When tetragonal Sc$_4$Zr$_2$In$_2$ON (I4/mmm) is calculated with r2SCAN+rVV10, the volume is 18 Å³ per atom.

When MgO (R3m) is calculated with SevenNet-l3i5 (machine-learned potential), the volume is 12 Å³ per atom. In the lab, MgO (Fm-3m) shows a volume of 9.34 Å³/atom (diffraction).

When Sb2O3 (Fdd2) is calculated with DFT-LDA, the volume is 22 Å³ per atom. As measured, Sb2O3 (Fd-3m) has a volume of 17.34 Å³/atom (diffraction).

We ran HSE06 hybrid DFT on orthorhombic Nb$_5$Si (Cmmm) and found that its volume is 17 Å³ per atom.

We ran r2SCAN meta-GGA on tetragonal ZrVZn (P4/nmm) (under an applied pressure of 2.5 GPa) and found that its volume is 16 Å³ per atom.

We ran WC on monoclinic Mo$_3$Cu (P2/m) and found that its volume is 15 Å³ per atom.

When monoclinic LuTaSe$_4$ (P2/c) is calculated with HSE03, the volume is 25 Å³ per atom.

We ran r2SCAN-L on NiAu2Sn2 (P-6m2) and found that its volume is 20 Å³ per atom.

We ran SevenNet-l3i5 (machine-learned potential) on monoclinic Cu$_2$CdSiSeTe$_3$ (Cm) and found that its volume is 27 Å³ per atom.

We ran r2SCAN50 on rhombohedral CdHg$_3$ZnS$_5$ (R3m) (under an applied pressure of 1 GPa) and found that its volume is 24 Å³ per atom.

When monoclinic Hg$_2$Ge$_2$P$_3$Bi (C2) is calculated with PET-MAD-S 1.6 (machine-learned potential), the volume is 25 Å³ per atom.

When cubic AcSCl (F$\bar{4}$3m) is calculated with SevenNet-l3i5 (machine-learned potential), the volume is 30 Å³ per atom.

We ran r2SCAN meta-GGA on orthorhombic In$_2$Al$_2$As$_3$Sb (Pmm2) and found that its volume is 27 Å³ per atom.

We ran r2SCAN+rVV10 on monoclinic InGeTe (C2/m) and found that its volume is 31 Å³ per atom.

We ran PET-OMat-S (machine-learned potential) on AgCuAl (Cc) and found that its volume is 15 Å³ per atom.

We ran PET-MAD-S 1.6 (machine-learned potential) on tetragonal AgIn$_2$SbS$_2$ (I$\bar{4}$m2) and found that its volume is 28 Å³ per atom.

When beta-SrGeP$_2$O$_8$ (-0.5% axial strain in the [010] direction) is calculated with DFT (PBEsol), the volume is 12 Å³ per atom. In the lab, unstrained SrGeP2O8 (C2/c) shows a volume of 12.17 Å³/atom (293 K, diffraction).

We ran DFT (PBEsol) on tetragonal K$_2$MgI$_4$ (I4/mmm) and found that its volume is 41 Å³ per atom.

When monoclinic InGa$_3$S$_4$Te$_2$ (Cm) is calculated with DFT (PBEsol), the volume is 27 Å³ per atom.

When cubic Au$_2$S (Pn$\bar{3}$m) (under an applied pressure of 1 GPa) is calculated with r2SCAN meta-GGA, the volume is 24 Å³ per atom. In experiments on Au2S (Pn-3m) at ambient pressure, the volume is 21.09 Å³/atom (diffraction).

When AlN (-0.5% axial strain in the [0001] direction) is calculated with SCAN+rVV10, the volume is 10 Å³ per atom. Experiment gives unstrained AlN (P63mc) a volume of 10.43 Å³/atom (diffraction).

When WNbGeSi3 (P4/mmm) is calculated with r2SCAN meta-GGA, the volume is 14 Å³ per atom.

When orthorhombic PdAu (Pmma) is calculated with r2SCAN meta-GGA, the volume is 16 Å³ per atom.

We ran HSE06 hybrid DFT on rhombohedral In$_3$Ga$_2$Bi$_5$ (R3m) and found that its volume is 36 Å³ per atom.